GeSi₂ (C2/m, #12) by GFN1-xTB (tight binding) (remark: without LO-TO splitting) => highest phonon wavenumber at q = 0 (without LO–TO splitting) 436 1/cm
AlInZn₂O₅ (P6₃/mmc, #194) by DFT (PBEsol) => average volume per atom 11.4 Å^3/atom
NbWSSe3 (P3m1) by GFN1-xTB (tight binding) (remark: doubtful: it relaxed to a cell whose proportions differ from the given one's by over 8%) => average volume per atom 17.8 Å^3/atom
NbPSe (Immm, #71) by PET-MAD-S 1.6 (machine-learned potential) => average volume per atom 17.4 Å^3/atom; vs observed: volume = 17.15 Å³/atom (diffraction)
InPS₄ (I4̄, #82), +2% uniaxial strain parallel to [100] by HSE06@PBE => calculated energy gap 3.33 eV; vs observed: unstrained InPS4 (I-4): band gap = 3.44 eV
BaFe2ZrO6 (P4/mmm) by DFT (PBEsol) => heat of formation -2.08 eV per atom
Al₂Ti (Cmmm, #65), (001) biaxial strain, ε = -3.6% by PET-OMAD-S (machine-learned potential) => average volume per atom 14.8 Å^3/atom; vs observed: unstrained Al2Ti (Cmmm): volume = 16.09 Å³/atom (diffraction)
ordered SrHf₀.₅Zr₀.₅O₃ (P4/mmm, #123) by r2SCAN meta-GGA (remark: doubtful: it includes the strain energy of another functional's geometry) => heat of formation -3.66 eV per atom